r2SCAN gives tetragonal TaTi (No. 129) ((2+2) SL) a V/N of 17.7 Å3/atom.

PET-OMat-S (machine-learned potential) gives Mn3Fe3Ge2 (Pmmn) (2 + 2 superlattice) a V/N of 11.6 Å3/atom.

PET-MAD-S 1.6+D3(BJ) (machine-learned potential) gives hexagonal RbZnP (No. 194) a V/N of 25.3 Å3/atom.

r2SCAN gives NdPt2Ge2 (I4/mmm) (remark: doubtful: the cell isn't fully relaxed) a V/N of 19.4 Å3/atom.

PET-MAD-S 1.6 (machine-learned potential) gives orthorhombic Ti$_3$Nb$_3$Si$_2$ (No. 25) ((1+1) SL) a V/N of 16.2 Å3/atom.

PBEsol gives monoclinic Ti$_8$CoIr (No. 11) ((2+2) SL) a V/N of 15.1 Å3/atom.

r2SCAN predicts that trigonal InSnBi (No. 156) has a V/N of 28.8 Å3/atom.

SevenNet-0 (machine-learned potential) predicts that monoclinic lanthanum tantalate (No. 13) has a V/N of 14.1 Å3/atom. As measured, LaTaO4 (Cmc21) has a volume of 13.63 Å³/atom (diffraction).

SevenNet-0 (machine-learned potential) gives rhombohedral Sc$_4$CoZnGa$_2$ (No. 166) a V/N of 17.9 Å3/atom.

MACE-MPA-0 (machine-learned potential) predicts that RuC (P-6m2) (remark: doubtful: it relaxed to a cell whose proportions differ from the given one's by over 8%) has a V/N of 9.6 Å3/atom.

r2SCAN gives hexagonal Zr$_2$Pd$_4$ZnGa (No. 187) ((2+2) SL) a V/N of 17.0 Å3/atom.

PBEsol predicts that orthorhombic InAu$_3$Sb (No. 59) has a V/N of 20.7 Å3/atom.

HSE06 predicts that rhombohedral CdHgS$_2$ (No. 166) has a V/N of 20.6 Å3/atom.

r²SCAN+rVV10+SOC predicts that tetragonal Pb$_5$SnSe$_6$ (No. 123) has a V/N of 28.4 Å3/atom.

MACE-MPA-0 (machine-learned potential) predicts that tetragonal La$_2$FeIrPd$_2$Sb$_4$ (No. 99) ((1+1) SL) has a V/N of 22.0 Å3/atom.

PBEsol gives monoclinic BaMgO$_4$ (No. 5) a V/N of 13.3 Å3/atom.